Calculated properties

compound	symmetry	system	functional	remark	result	measured
triclinic ordered Hg0.5Zn0.5Se0.875S0.125	P1, #1	-	r2SCAN meta-GGA	-	crystal density 6.728 g/cm³; mean nearest-neighbour distance 2.473 angstrom; lattice parameter a 6.814 angstrom; lattice constant b 7.176 angstrom; length of lattice vector c 8.322 angstrom; S–neighbour distance averaged over the 4 closest atoms 2.466 angstrom	-
orthorhombic ordered Al0.5Ga0.5P0.5As0.25Sb0.25	Pmm2, #25	-	GFN1-xTB (tight binding)	-	bulk modulus B_0 67 GPa	-
monoclinic CdO5SiSn	C2/c, #15	pressure: 8 GPa	DFT (PBEsol)	without LO-TO splitting	ω_max(Γ) 967 1/cm	-
Ga4PAs2Sb	R3m	-	GFN1-xTB (tight binding)	-	modulus of rigidity (Hill average) 20.05 GPa; Hill-averaged Young's modulus 54.04 GPa; C11 84.81 GPa; C12 55.52 GPa; C13 33.98 GPa; C33 114.7 GPa	-
monoclinic ordered Ga0.25Al0.75N	C2/m, #12	-	AM05	doubtful: it includes the strain energy of another functional's geometry	ΔH_f -1.1 eV per atom	-
monoclinic Cu2Se3SnTeZn	Cm, #8	under biaxial strain of +2.4% in the (001) plane	HSE06 hybrid DFT	-	volume per atom 25 Å^3/atom	-
InGeS3	P-31m	-	SevenNet-l3i5 (machine-learned potential)	doubtful: it includes the strain energy of another functional's geometry	ΔH_f -0.4 eV per atom	-
monoclinic ordered Mg0.25Cd0.5Zn0.25Se	Pm, #6	-	r2SCAN meta-GGA	-	volume per atom 27 Å^3/atom	-
Nb6Ga2C	P4/mmm	-	DFT (PBEsol)	-	C33 280.9 GPa; C44 92.04 GPa; isotropic Poisson ratio (VRH) 0.367; longitudinal wave velocity of the polycrystalline aggregate 5.654 km/s; polycrystalline transverse sound velocity 2.594 km/s; Debye temperature from elastic constants 346.7 K	-
tetragonal FeGe3Mn4	P4/mmm, #123	-	r2SCAN meta-GGA	-	total magnetic moment per atom 2.0 μB/atom	Mn0.8Fe0.2Ge0.6 (alloy, P63/mcm): saturation moment per atom = 1.312 μB (Sucksmith balance)
monoclinic Se2Sr	C2/c, #15	-	PBEsol+D3	-	volume per atom 27 Å^3/atom	-
tetragonal HfO4Pb	I4_1/a, #88	-	revTPSS	-	calculated bandgap energy 1.6 eV	-
Pb3O4	Pbam	-0.75% biaxial strain in the (100) plane	DFT (PBEsol)	-	static k value 26	unstrained Pb3O4 (P42/mbc): static permittivity = 17.8 (at 400 MHz)
orthorhombic O5Ta2	Cmmm, #65	pressure: 6 GPa	HSE06 hybrid DFT	-	longest Ta–X distance (X = first-shell neighbor) 2.180 angstrom; relative volume variation -2.342 %	-
full-Heusler Co2FeGe	-	uniaxially strained by -0.8% along [111]	r2SCAN meta-GGA	-	density of states within about 0.2 eV of the Fermi energy 0.154 states/eV per atom; average electron speed at the Fermi level 9.818 10⁵ m/s; spin polarization around the Fermi energy 95.65 %; highest spin magnetic moment among all atomic sites 3.141 μB; E_strain 0.784 meV atom⁻¹; uniaxial stress (tension positive) -2.757 GPa	-
orthorhombic Ag2AuNi5	Fmm2, #42	-	DFT (PBEsol)	-	Ni–neighbour distance averaged over the 12 closest atoms 2.618 angstrom	-
cubic P4Si3	Fd-3m, #227	-	v2-sregTM	doubtful	density of states within about 0.4 eV of the Fermi energy 0.340 states/eV per atom	-
half-Heusler CoMnTe	-	-	MACE-MPA-0 (machine-learned potential)	-	volume per atom 17 Å^3/atom	-
rhombohedral InPSi	R3m, #160	-	DFT (PBEsol)	-	C33 158.0 GPa; C44 32.62 GPa; isotropic Poisson ratio (VRH) 0.269; Vickers hardness H_V from an empirical formula 5.947 GPa; longitudinal wave velocity of the polycrystalline aggregate 5.511 km/s; polycrystalline transverse sound velocity 3.098 km/s	-
monoclinic GeLi2PbSSeTe2	Cm, #8	-	r2SCAN meta-GGA	-	maximum zone-centre vibrational frequency of the computational cell 359.5 1/cm; ΔH_mix relative to Li2PbGeS3Se (Cm) and Li2PbGeTe3Se (Cm) 12.27 meV atom⁻¹	-
ZrSi2-type Ge2Hf	-	uniaxially strained by -1% along [001]	r2SCAN meta-GGA	without LO-TO splitting	ω_max(Γ) 243 1/cm	-
Mg2Mn2S3Te	Pm	-	HSEsol	doubtful	CBM effective mass 0.45 m_e	-
lonsdaleite Si	-	under biaxial strain of -2% in the (11-20) plane	PET-OMAD-S (machine-learned potential)	-	E_strain 8.711 meV atom⁻¹; avg. in-plane stress (+ = tension) -3.572 GPa	-
trigonal Mn2Sb2Yb	P-3m1, #164	-	r2SCAN meta-GGA	not the ground state; without LO-TO splitting	ω_max(Γ) 182 1/cm	-
rhombohedral Mg3Te7Zn4	R3m, #160	-	DFT (PBEsol)	-	lowest zone-center optical phonon frequency (negative if imaginary) 19.97 1/cm; lattice thermal conductivity (κ_xx + κ_yy + κ_zz)/3 at 300 K 6.630 W m-1 K-1; lattice thermal conductivity κ_⊥ (normal to c) at 300 K 7.149 W m-1 K-1; isotropic average of the lattice thermal conductivity tensor at 300 K in the absence of isotopic disorder 6.809 W m-1 K-1	-
orthorhombic Ag6Ba2PbSn	Amm2, #38	-	HSEsol	-	calculated bandgap energy 0.0 eV	-
CaSnC4N4S4	C2	-	SCAN	doubtful: it includes the strain energy of another functional's geometry	ΔH_f -0.2 eV per atom	-
Mo	Im-3m	+0.8% biaxial strain in the (110) plane	DFT (PBEsol)	-	volume per atom 15 Å^3/atom	unstrained Mo (Im-3m): volume = 15.58 Å³/atom (diffraction)
NbAu	Pmma	-	r2SCAN meta-GGA	without LO-TO splitting	ω_max(Γ) 200 1/cm	-
trigonal Ca2F6Zn	P-3m1, #164	-	r2SCAN meta-GGA	-	CBM effective mass 0.55 m_e	-
monoclinic C3SSe2Y6	C2/m, #12	-	rev-vdW-DF2	doubtful: it includes the strain energy of another functional's geometry	ΔH_mix relative to Y2CS (R-3m) and Y2CSe (R-3m) 5.257 meV atom⁻¹	-
InAlAsSb	Pmm2	+2.4% uniaxial strain along [010], other dimensions held	MS2	-	calculated E_g^dir 0.310 eV	-